Computed values

[DFT (r2SCAN)] hexagonal hafnium diboride: volume = 9.9 Å³ per atom [experimental value: volume 9.90 Å³/atom (diffraction)]
[hybrid DFT (HSE06)] Mn2SiO6 (Pnnm, orthorhombic): calculated E_g (direct) = 2.80 eV, density = 5.00 g/cm³, energy relative to competing phases = 79 meV atom⁻¹
[r²SCAN+rVV10] platinum hafnium sulfide PtHf2S5 (C2/m, monoclinic): volume = 22.2 Å³ per atom
[DFT (r2SCAN)] LaMnSi (P4/nmm): formation energy per atom = -0.61 eV atom⁻¹